formula; space group; system; experiment; theory; remark; volume [Å³ per atom]
PdAuAg2Ga6; P2; -; -; GGA-PBEsol; -; 17.5
TiAu4; I4/m; +1.5% uniaxial deformation along [100]; -; HSE; -; 16.9
HfRu5Si4; P4/mmm; -; -; SOGGA; -; 13.0
Sn4Pb2STe5; P3m1; +3% uniaxial deformation along [11-20]; -; mBEEF; -; 32.4
ZrAg5; P4/mmm; -; -; TPSS; -; 17.8
rhombohedral lithium nickelate; -; 4 GPa; -; r²SCAN; -; 8.1
AgCuSnTe3; P21/m; -1.6% uniaxial strain along [100]; -; r²SCAN; -; 26.3
Li4H16As3PC4O12; P1; -; -; r2SCAN+D3(BJ); doubtful: the cell isn't fully relaxed; 10.2
Sc5Ta4S; I4/mmm; -; -; r²SCAN; -; 21.0
WMo11; Immm; -; -; r²SCAN; -; 15.7
C18H8N4O2; P2_1/c; -; volume = 10.16 Å³/atom (296 K, diffraction); MACE-MPA-0+D3(BJ) (machine-learned potential); doubtful: it relaxed to a cell whose proportions differ from the given one's by over 8%; 10.0
MgSc2SiO6; R-3; -; -; r²SCAN; -; 9.8
C16H11ISe; P1; -; -; r2SCAN+D3(BJ); -; 11.6
Sc4N2Te3; Pnma; -; -; HSE; -; 22.5
Pr2O2S; P-3m1; +1% biaxial strain in the (11-20) plane; -; GGA-PBEsol; -; 17.7
Nb7Ge; I4/mmm; +1.5% uniaxial deformation along [110]; -; r²SCAN; -; 17.7
CuIr7; Fm-3m; -3% biaxial strain in the (001) plane; -; r²SCAN; -; 13.6
ScRh4In3; Pmmm; +1.5% uniaxial strain along [010]; -; CHGNet 0.3.0 (machine-learned potential); -; 17.1
GeSi2O6; C222; -1.6% (001) biaxial strain; -; rigid-ion Morse (force field); -; 14.7
YGG (YGG); -; -; volume = 11.55 Å³/atom (diffraction); HSE; -; 11.6
BiInS3; R3m; -; -; SCAN+rVV10; -; 24.0
Sr2HfMoO6; Fm-3m; -; -; SevenNet-0 (machine-learned potential); -; 13.9
beta-tungsten monoboride; Cmcm; -1.2% (001) biaxial strain; unstrained WB (I41/amd): volume = 10.27 Å³/atom (diffraction); GGA-PBEsol; -; 10.1
A15 V3Co; -; -3% uniaxial deformation along [001]; -; r²SCAN; -; 12.1
Ag2CdSiSe3Te; Cm; at 0.5 GPa; -; r²SCAN; -; 26.8
Ag2Ta2Se5S; Cm; -1% uniaxial strain along [010]; -; r²SCAN; -; 20.9
C16H11IO; P1; at 1 GPa; -; r2SCAN+D3(BJ); -; 10.0
CaEuMg4Cu4; P-1; -; -; PET-OMat-S (machine-learned potential); -; 21.7
C6HCl2N3O6; C2; 1.5 GPa; -; r2SCAN+D3(BJ)-ATM; -; 12.3
IrRh6In; P4/mmm; +1.5% uniaxial deformation along [001]; -; PET-OMAD-S (machine-learned potential); -; 14.3
C5H4N2O3Te2; P-1; -; -; r2SCAN+D3(BJ); -; 13.7
C6H4BBrO2; C2/c; -2.25% (001) biaxial strain; unstrained C6H4BBrO2 (C2/c): volume = 12.09 Å³/atom (120 K, diffraction); rVV10; -; 11.2